Simulation summary

VBr3, sheet, +1.5% biaxial strain in its plane / PBE / net spin moment: 0.50 μ_B/atom
HfTiNb<sub>2</sub>O<sub>8</sub> in #21 / r2SCAN / net spin moment: 0.10 μ_B/atom
Ca2NiSn2O7 in P-421m / r2SCAN / net spin moment: 0.00 μ_B/atom
HfVTi<sub>2</sub>O<sub>8</sub> in #35 / MS2 / net spin moment: 0.08 μ_B/atom
K<sub>2</sub>BaV<sub>4</sub>O<sub>12</sub> in #82 / r2SCAN / net spin moment: 0.00 μ_B/atom
Mn<sub>3</sub>AlC in #221, ε_[110] = -2.4%, uniaxial / rSCAN / net spin moment: 1.34 μ_B/atom; vs expt.: unstrained Mn3AlC (cubic perovskite, Pm-3m): saturation moment per atom = 0.75 μB
MnS (manganese sulfide) in #119, (001) biaxial strain, ε = +1% / PBEsol / net spin moment: 0.00 μ_B/atom
Y<sub>8</sub>MnGa<sub>3</sub> in #186 / PBE / net spin moment: 0.10 μ_B/atom
FeMn in #221 / WC / net spin moment: 1.62 μ_B/atom
FeCoNi in #156 / LDA / net spin moment: 1.56 μ_B/atom; vs expt.: Fe0.3333Co0.3333Ni0.3333 (alloy, Fm-3m): saturation moment per atom = 1.7 μB (5 K, SQUID magnetometry)
Bh CoPt in #187 / r2SCAN / net spin moment: 1.15 μ_B/atom; vs expt.: CoPt (tetragonal, P4/mmm): saturation moment per atom = 1.18 μB (low temperature)
Na<sub>5</sub>CrF<sub>8</sub> in #166 / r2SCAN / net spin moment: 0.21 μ_B/atom
RuCo<sub>2</sub>MnNi<sub>4</sub> in #115 / PBE / net spin moment: 1.14 μ_B/atom
CoAl (cobalt aluminide) in #166, (0001) biaxial strain, ε = +1% / LAK / net spin moment: 0.75 μ_B/atom
Ba<sub>2</sub>NiWO<sub>6</sub> (barium nickel tungstate) in #225, shear strain of +2.25% between the [110] and [001] directions / PBEsol / net spin moment: 0.20 μ_B/atom
Na3CoO3 in I-43m, -2.25% uniaxial strain along [001], other dimensions held / PBE / net spin moment: 0.57 μ_B/atom